Simulation summary

Q: What does r2SCAN give for Gd2MgGeO6 (space group R-3)?
A: The atomic volume is 11.1 Å^3/atom.

Q: What does r2SCAN+U+rVV10 give for monoclinic TiCa2NaCl8 (space group P2/m)?
A: The atomic volume is 25.4 Å^3/atom.

Q: What does r2SCAN+U give for triclinic Co4MgP12O36 (space group P1)?
A: The atomic volume is 12.0 Å^3/atom.

Task: estimate the r2SCAN result for orthorhombic AuRhCa (space group Imma).
Answer: atomic volume 19.2 Å^3/atom

Q: What does r2SCAN give for tetragonal Ga2In5 (space group P4/mbm)?
A: The atomic volume is 24.6 Å^3/atom.

Task: estimate the r2SCAN result for Sr2Cu2Zn3 (space group C2/m).
Answer: atomic volume 21.0 Å^3/atom

Task: estimate the r2SCAN result for tetragonal GaFePt2 (space group P4/mmm).
Answer: atomic volume 14.3 Å^3/atom

Q: What does r2SCAN give for orthorhombic Au2Ru2Ce3Si4 (space group Immm)?
A: The atomic volume is 20.0 Å^3/atom.

Task: estimate the r2SCAN+rVV10 result for SrRhBi (space group P21/c).
Answer: atomic volume 27.1 Å^3/atom

Q: What does r2SCAN give for monoclinic RbVO2(SeO4)·3H2O (space group P2_1)?
A: The atomic volume is 11.4 Å^3/atom.

Q: What does r2SCAN give for hillite (Ca2Zn(PO4)2·2H2O)?
A: The atomic volume is 9.7 Å^3/atom.

Task: estimate the r2SCAN result for orthorhombic Sc3NSe (space group Cmcm).
Answer: atomic volume 16.3 Å^3/atom

Q: What does r2SCAN give for tetragonal Cr5MoGe2 (space group P-4m2)?
A: The atomic volume is 12.5 Å^3/atom.

Task: estimate the r2SCAN+rVV10 result for rhombohedral SnY2I2 (space group R-3m).
Answer: atomic volume 35.0 Å^3/atom

Q: What does r2SCAN give for cubic HgRbFr2F6 (space group Fm-3m)?
A: The atomic volume is 22.4 Å^3/atom.

Task: estimate the r2SCAN result for monoclinic IrMn3 (space group P2_1/m).
Answer: atomic volume 14.0 Å^3/atom

Q: What does r2SCAN give for HfPdCu2 (space group Pmmn)?
A: The atomic volume is 14.6 Å^3/atom.

Q: What does r2SCAN give for monoclinic GaPt3Pd4 (space group C2/m)?
A: The atomic volume is 14.9 Å^3/atom.

Task: estimate the r2SCAN result for rhombohedral Al3PdMg2 (space group R-3m).
Answer: atomic volume 17.1 Å^3/atom

Task: estimate the r2SCAN result for orthorhombic Cu2P3O9 (space group Cmcm).
Answer: atomic volume 12.3 Å^3/atom

Q: What does r2SCAN give for SrZn4Ga3 (space group P4/mmm)?
A: The atomic volume is 19.0 Å^3/atom.

Q: What does r2SCAN+rVV10 give for hexagonal ScSb (space group P6_3/mmc)?
A: The atomic volume is 25.7 Å^3/atom.
Experimentally, ScSb (Fm-3m) has a volume of 24.87 Å³/atom (diffraction).

Task: estimate the r2SCAN result for trigonal NiCaLi2H8 (space group P-3m1).
Answer: atomic volume 8.4 Å^3/atom

Task: estimate the r2SCAN result for orthorhombic Zn5AgSr2 (space group Cmcm).
Answer: atomic volume 21.9 Å^3/atom